Calculated properties

We ran DFT-r2SCAN on MnFeGa (Pnma) and found that its bulk modulus is 126 GPa. Measurements on LaFeO3 (Pnma) find a bulk modulus of 170 GPa (powder, 290 K, high-pressure neutron diffraction to 5.5 GPa). We ran r2SCAN+U on orthorhombic LaFeO3 (Pnma) and found that its bulk modulus is 176 GPa. In the lab, Sb (R-3m) shows a bulk modulus of 38 GPa (adiabatic, ultrasonics). We ran r2SCAN+rVV10 on Sb (I-43m) and found that its bulk modulus is 9 GPa. We ran DFT-r2SCAN on PrCoSi (P4/nmm) and found that its bulk modulus is 61 GPa. When Al2SbP (I-42d) is calculated with r2SCAN+rVV10, the bulk modulus is 73 GPa. We ran DFT-r2SCAN on YCo6Ga6 (Immm) and found that its bulk modulus is 137 GPa. We ran DFT-r2SCAN on Nb2Fe3Ga (P63/mmc) and found that its bulk modulus is 164 GPa. When TaAu4 (I4/mmm) is calculated with DFT-r2SCAN, the bulk modulus is 169 GPa. When Na2SiP2 (Ibam) is calculated with DFT-r2SCAN, the bulk modulus is 35 GPa. When TaNiH3 (Cmcm) is calculated with DFT-r2SCAN, the bulk modulus is 210 GPa. When 9R-BaMnO3 (R-3m) is calculated with r2SCAN+U, the bulk modulus is 118 GPa. We ran DFT-r2SCAN on Fe2Co3Al (P-3m1) and found that its bulk modulus is 207 GPa. When quaternary Heusler MnFeCoGa (F-43m) is calculated with DFT-r2SCAN, the bulk modulus is 136 GPa. When Zn8Se7S (F-43m) is calculated with r2SCAN+rVV10, the bulk modulus is 69 GPa. When BeCdSn2P4 (I-4) is calculated with r2SCAN+rVV10, the bulk modulus is 74 GPa. When Ba5As2O2 (Ima2) is calculated with r2SCAN+rVV10, the bulk modulus is 43 GPa. When Ti3Co2Ga3 (P63/mcm) is calculated with DFT-PBEsol, the bulk modulus is 152 GPa. When P4O3S6 (P21/m) is calculated with r2SCAN+D4, the bulk modulus is 11 GPa. We ran r2SCAN+U on IrVO5 (Pnma) and found that its bulk modulus is 101 GPa. We ran DFT-r2SCAN on FeIr4 (I4/m) and found that its bulk modulus is 320 GPa. When CaTiAs2 (R-3m) is calculated with DFT-r2SCAN, the bulk modulus is 78 GPa. We ran r2SCAN+U+rVV10 on AgCoPO4 (P-1) and found that its bulk modulus is 85 GPa. When Ti3ZnC2 (P63/mmc) is calculated with DFT-r2SCAN, the bulk modulus is 155 GPa. We ran DFT-r2SCAN on Sr2Ca2P2O (I4/mmm) and found that its bulk modulus is 61 GPa.